{"compound": "(11-20)-oriented rhombohedral Al2 As5 Ga2 In1 surface", "space_group": "R3m", "system": "8.1-Å-thick slab", "method": "DFT (LDA)", "VBM depth below vacuum [eV]": 5.3}
{"compound": "Sr2TiSnO6", "space_group": "I4/m", "method": "DFT-PBE", "lattice parameter a [angstrom]": 5.655, "unit-cell edge length c [angstrom]": 8.117, "crystal density [g cm⁻³]": 5.601, "average nearest-neighbor distance [angstrom]": 2.117, "shortest interatomic distance d_min [angstrom]": 1.977}
{"compound": "(110)-oriented tetragonal Hf1 O4 Zr1 surface", "space_group": "I41/a", "system": "5.4-Å-thick slab", "method": "DFT-PBEsol", "VBM depth below vacuum [eV]": 5.3}
{"compound": "Hf3Zr4ON6", "space_group": "P-1", "system": "close pair", "method": "PET-OMat-S (machine-learned potential)", "pair interaction energy (negative = attractive) [eV]": 0.128}
{"compound": "Sc2AlIn3N6", "space_group": "C2/m", "system": "(010) surface, 14.3 Å film", "method": "DFT-r2SCAN", "VBM depth below vacuum [eV]": 4.0}
{"compound": "(10-10)-oriented hcp Hf surface", "system": "11.1-Å-thick slab", "method": "DFT-r2SCAN", "calculated E_gap [eV]": 0.0, "observed": "bulk Hf (hcp, P63/mmc): band gap = 0 eV (a metal, no gap)"}
{"compound": "cubic Mn1 Os1 Ti2", "space_group": "Fm-3m", "method": "DFT-PBEsol", "DOS within ~0.4 eV of EF [states/eV per atom]": 0.703}
{"compound": "(100)-oriented tetragonal Cd1 Se5 Zn4 surface", "space_group": "I-4m2", "system": "4.1-Å-thick slab", "method": "DFT-PBE", "electron affinity (EA) [eV]": 3.6}
{"compound": "trigonal Mo1 N2 V1", "space_group": "P3m1", "system": "point defect Fe_V (site 1 of 2), with 12.5% iron", "method": "DFT-PBEsol", "lattice parameter a [angstrom]": 2.784, "unit-cell edge length c [angstrom]": 10.89, "average distance from the dopant site to its 6 nearest neighbors [angstrom]": 2.103, "relative change in volume per atom [%]": 0.020}
{"compound": "tetragonal Al1 Ga1 N2", "space_group": "P4/mmm", "system": "neutral point defect V_N (next to 4 Al and 2 Ga), (001) biaxial strain ε = +0.8%, 32-atom cell, relative to the pure elements", "method": "DFT (LDA)", "remark": "doubtful: it includes the strain energy of another functional's geometry", "formation energy [eV]": 4.5}
{"compound": "rock-salt MgSe", "space_group": "Fm-3m", "system": "(001) surface, 8.2 Å film", "method": "revPBE", "surface energy [J/m²]": 0.3}
{"compound": "(110)-oriented rock-salt LiCl surface", "space_group": "Fm-3m", "system": "3.6-Å-thick slab", "method": "DFT-HSE06", "calculated smallest valence-to-conduction band gap at the same k-point [eV]": 6.371, "observed": "bulk LiCl (Fm-3m): band gap = 9.4 eV"}
{"compound": "t-ZrO2", "method": "DFT (LDA)", "remark": "doubtful: it includes the strain energy of another functional's geometry", "formation energy per atom [eV atom⁻¹]": -3.9, "observed": "ZrO2 (baddeleyite, P21/c): formation enthalpy = -1100.6 kJ/mol"}
{"compound": "InGaAl2Se6", "space_group": "P1", "system": "Ti substituting for Al (site 1 of 2), 25% Ti", "method": "DFT-PBE", "net magnetic moment of the simulation cell (spin only) [Bohr magnetons]": 1, "largest atomic spin magnetic moment [Bohr magnetons]": 0.815}
{"compound": "HfZr2TiSe8", "space_group": "P2/m", "system": "sheet, 2 layers", "method": "rev-vdW-DF2", "work function Φ [eV]": 5.6}
{"compound": "Al1 Cu3", "system": "(111) slab, approx. thickness 8 Å, Sb instead of the outermost Al", "method": "optB88-vdW", "calculated E_gap [eV]": 0.0}
{"compound": "rhombohedral Ga2 N1 P1", "space_group": "R3m", "method": "PBE+D3(BJ)", "DOS within ~0.2 eV of EF [states/eV per atom]": 0.074}
{"compound": "Ru3Pt", "space_group": "Pmm2", "method": "DFT-PBEsol", "DOS within ~0.4 eV of EF [states/eV per atom]": 1.068}
{"compound": "bcc Nb", "system": "neutral point defect V_Nb, 32-atom supercell, referenced to the pure elements", "method": "GFN1-xTB (tight binding)", "formation energy [eV]": 0.6, "observed": "Nb (bcc, Im-3m): vacancy formation energy = 2.5 eV"}
{"compound": "tetragonal SnO", "system": "two-dimensional (2D) nanosheet, number of layers: 2", "method": "DFT (LDA)", "cleaving energy [J/m²]": 0.5}
{"compound": "(010)-oriented monoclinic Ag1 Al1 S1 Se1 surface", "space_group": "Cc", "system": "8.3-Å-thick slab", "method": "DFT-PBE", "calculated smallest valence-to-conduction band gap at the same k-point [eV]": 1.903}
{"compound": "monoclinic Pt1 Se2 Te2 V1", "space_group": "Cm", "system": "two-dimensional (2D) nanosheet, layer number N = 1", "method": "PBE+D3(BJ)", "average nearest-neighbor distance [angstrom]": 2.521, "vertical height h between the lowest and highest atoms [angstrom]": 3.416, "lattice parameter a [angstrom]": 3.637, "b [angstrom]": 6.096}
{"compound": "Cs2Te", "space_group": "Pnma", "system": "(001) surface, 11.4 Å film", "method": "DFT-PBEsol", "average nearest-neighbor distance [angstrom]": 3.648, "film thickness t from the outermost nuclear positions [angstrom]": 9.470, "shortest interatomic distance d_min [angstrom]": 3.589}
{"compound": "(010)-oriented monoclinic Al2 Ga1 In1 N4 surface", "space_group": "Cm", "system": "6.5-Å-thick slab", "method": "DFT-r2SCAN", "calculated smallest valence-to-conduction band gap at the same k-point [eV]": 1.945}
{"compound": "orthorhombic Sn1 Te4 Ti1", "space_group": "Imma", "method": "PBE+rVV10L", "calculated E_gap [eV]": 0.0}
{"compound": "tetragonal Al1 N2 Sc1", "space_group": "P4/mmm", "system": "neutral point defect V_N (next to 4 Al and 2 Sc), 64-atom supercell, referenced to the pure elements", "method": "DFT (LDA)", "remark": "doubtful: it includes the strain energy of another functional's geometry", "formation energy [eV]": 4.0}
{"compound": "cubic SrTiO3", "space_group": "Pm-3m", "method": "DFT-PBE", "cell volume per atom [Å³ per atom]": 12, "observed": "volume = 11.91 Å³/atom (diffraction)"}
{"compound": "monoclinic Hf1 O4 Sn1", "space_group": "C2/m", "method": "DFT-r2SCAN", "formation energy per atom [eV atom⁻¹]": -2.9}
{"compound": "(111)-oriented L12 Co3Pt surface", "system": "8.3-Å-thick slab", "method": "DFT-PBEsol", "magnetic moment [μB per atom]": 1.4}
{"compound": "I-Cu2WS4", "space_group": "I-42m", "method": "DFT (LDA)", "formation energy per atom [eV atom⁻¹]": -0.5}
{"compound": "In3 Ni2", "system": "(0001) slab, approx. thickness 10 Å, Al instead of the outermost In", "method": "vdW-DF", "work function Φ [eV]": 4.2}
{"compound": "tetragonal Ir1 Pt1", "space_group": "P4/mmm", "method": "PET-OMat-S (machine-learned potential)", "cell volume per atom [Å³ per atom]": 15}